Computed values

- ordered Ta0.5Nb0.5PtPd4 (C2/m, #12): r2SCAN DOS near E_F (about ±0.4 eV) 0.602 states/eV per atom, maximum zone-centre vibrational frequency of the computational cell 213.2 1/cm, E_mix (ref. NbPtPd4 and TaPtPd4, both Cmmm) 0.064 meV per atom
- Ir2CuZn5 (I4/mmm, #139): LDA atomic volume 12.8 Å³/atom
- W2RuPt (P4/mmm, #123): r2SCAN bulk modulus 329 GPa
- CaO2 (Cmcm): r2SCAN+rVV10 (remark: doubtful: it includes the strain energy of another functional's geometry) energy relative to the Immm phase 58.82 meV per atom
- PdAu7 (Fm-3m, #225): LDA+SOC DOS near E_F (about ±0.2 eV) 0.334 states/eV per atom
- CdGaAsO (R3m): r2SCAN atomic volume 19.5 Å³/atom
- chalcopyrite AgAlS2 (I-42d): SevenNet-l3i5 (machine-learned potential) atomic volume 21.7 Å³/atom [measured: volume = 20.80 Å³/atom (diffraction)]
- RbSrH2F (P4/mmm, #123): PET-MAD-S 1.6 (machine-learned potential) G_VRH 17.42 GPa, aggregate Young's modulus Y (VRH) 42.68 GPa, elastic tensor component C11 52.00 GPa, elastic tensor component C12 3.62 GPa, elastic tensor component C13 7.58 GPa, elastic tensor component C33 105.0 GPa
- Fr2KYI6 (Fm-3m, #225): SCAN+rVV10 formation enthalpy -1.89 eV per atom
- CsCdBi (P4/nmm, #129), +5.4% [100]/[001] shear strain: PBEsol (remark: without LO-TO splitting) ω_max(Γ) 121 1/cm
- Ba3Pd3Zn3AlSi2 (Cm, #8): PBEsol Al-site bond length averaged over the 6 nearest neighbours 2.560 Å
- ZnTe: PBEsol atomic volume 27.9 Å³/atom [measured: volume = 28.22 Å³/atom (diffraction)]
- ordered Hf0.5Zr0.5RhAs (R3m, #160), in the unit cell of HfZrRh2Sb2: HSEsol calculated smallest direct gap 0.606 eV
- ZnCd2C3N6 (C2/m, #12), ε_biax = +2% in the (010) plane: PBEsol (remark: without LO-TO splitting) ω_max(Γ) 2004 1/cm
- Pd2HfGe2 (I4/mmm, #139): HSE12s atomic volume 16.7 Å³/atom
- PbCdSn2Se4 (P2/m, #10), ε_biax = +0.8% in the (001) plane: LDA lowest zone-centre optic mode frequency (negative when imaginary) 38.22 1/cm